First-principles data

In experiments on unstrained BP (F-43m), the volume is 11.77 Å³/atom (diffraction).
Q: What does GGA-PBE give for wurtzite boron phosphide (+1% biaxial strain in the (0001) plane)?
A: The volume per atom is 12 Å^3/atom.

Q: What does GGA-PBE give for La₂ZnZr₃O₁₀ (#119)?
A: The E_form is -3.1 eV atom⁻¹.